We ran DD-r²SCANH with spin-orbit coupling on SrAg2GeS4 [I-42m] and found that its theoretical E_gap is 1.78 eV. When it is measured, the band gap is 1.73 eV (tetragonal Ag2BaGeS4 type, powder, diffuse reflectance).

When TiPt5Sb [P4/mmm] is calculated with r2SCAN meta-GGA, the theoretical E_gap is 0.00 eV.

When Bi7Ge8NbTe20 [Cm] is calculated with HSE06 hybrid DFT, the theoretical E_gap is 0.68 eV.

When Ag2CdSiSe2S2 [C2] is calculated with HSE06 hybrid DFT, the theoretical E_gap is 1.77 eV.

We ran HSE06 hybrid DFT on Ba2Hf3S8 [C2/m] and found that its theoretical E_gap is 2.61 eV.

When ZnGaAlS4 [I-4] is calculated with HSE06 hybrid DFT, the theoretical E_gap is 4.08 eV.

When C4N5S3 [P-1] is calculated with HSE06 hybrid DFT, the theoretical E_gap is 1.11 eV.

We ran r²SCAN0 on ordered Sr0.25Ca0.75O [Pm-3m] and found that its theoretical E_gap is 6.11 eV.

We ran DFT-LDA on Sc4BiS2 [Pnma] and found that its theoretical E_gap is 0.00 eV.

We ran r2SCAN meta-GGA on Rh2Pt7 [P-31m] and found that its theoretical E_gap is 0.00 eV.

When AgCu2AsTe4 [I-4] is calculated with r²SCAN+rVV10, the theoretical E_gap is 0.00 eV.

When Ni2Ir [Cmcm] is calculated with DFT (PBEsol), the theoretical E_gap is 0.00 eV.

When SrCa7Hf12O32 [Cm] is calculated with HSE06 hybrid DFT, the theoretical E_gap is 5.85 eV.

We ran r2SCAN meta-GGA on Ca3N2 [Ia-3] and found that its theoretical E_gap is 1.56 eV. Measurements on it find a band gap of 1.55 eV (α, anti-bixbyite).

We ran r²SCAN+U on Y16Mo15O46(SO2) [P1] and found that its theoretical E_gap is 1.38 eV.

We ran HSE06 hybrid DFT on ZnGa2GeN4 [Pmn21] and found that its theoretical E_gap is 3.27 eV. In the lab, ZnGa2GeN4 (alloy, P63mc) shows a band gap of 3.02 eV.

When AgIn3As2Te2 [P-4m2] is calculated with HSE06 hybrid DFT, the theoretical E_gap is 0.38 eV.

We ran HSE06 hybrid DFT on BaGaAlO4 [C2] and found that its theoretical E_gap is 5.36 eV.

We ran HSE06 hybrid DFT on marcasite LiO2 [Pnnm] and found that its theoretical E_gap is 2.25 eV.

We ran HSE06 hybrid DFT on RbNaSmTaO5 [P4/nmm] (remark: 4f levels left out) and found that its theoretical E_gap is 5.13 eV.

When LiBiS2 [R-3m] is calculated with HSE06 hybrid DFT, the theoretical E_gap is 1.99 eV.

We ran r2SCAN meta-GGA on TiPdSi [Pnma] and found that its theoretical E_gap is 0.00 eV.

We ran DD-RSH-CAM with spin-orbit coupling on SrCaLaBiO6 [Pc] and found that its theoretical E_gap is 5.23 eV.

When PrOS [Cmce] is calculated with r2SCAN meta-GGA (remark: 4f levels left out), the theoretical E_gap is 1.76 eV.

We ran HSE06 hybrid DFT on ZrOSe [P213] and found that its theoretical E_gap is 2.94 eV.

We ran HSE06 hybrid DFT on trirutile iron(II) tantalate and found that its theoretical E_gap is 2.49 eV.

When lanthanum metaphosphate [C222_1] is calculated with HSE06 hybrid DFT, the theoretical E_gap is 7.55 eV.

When Cu16InAl15Se24S8 [P1] is calculated with B3LYP, the theoretical E_gap is 2.48 eV.

We ran HSE06 hybrid DFT on MgVO3 [Cmcm] and found that its theoretical E_gap is 4.19 eV.

When KRh4As12 [Im-3] is calculated with r²SCAN+rVV10, the theoretical E_gap is 0.00 eV.

When Cu16Ga15WSe24S8 [P1] is calculated with HSE06 hybrid DFT, the theoretical E_gap is 0.79 eV.

We ran r²SCANh on Ti4SiN2 [Cmcm] and found that its theoretical E_gap is 0.00 eV.